DFT results

With HSE06@PBE, we obtain for the indium aluminum arsenide InAlAs2 in R3m (at 8 GPa) a theoretical electronic band gap of 1.61 eV.
Calculations on Ag3Bi2SbSe6 in P-3m1 (+3.6% shear strain between [1-100] and [0001]) with DFT-LDA yield a theoretical electronic band gap of 0.00 eV.
With PBE0@PBE, we obtain for the aluminum gallium nitride AlGa2N3 in Imm2 (+1% biaxial strain in the (001) plane) a theoretical electronic band gap of 4.36 eV. In the lab, AlGa2N3 (alloy, P63mc) shows a band gap of 4.09 eV (film, photoluminescence peak).
With r2SCAN meta-GGA, we obtain for intermetallic TiOs in Pm-3m (on the lattice of HfOs) a theoretical electronic band gap of 0.00 eV. Experiment gives unstrained TiOs (B2, Pm-3m) a band gap of 0 eV (a metal, no gap).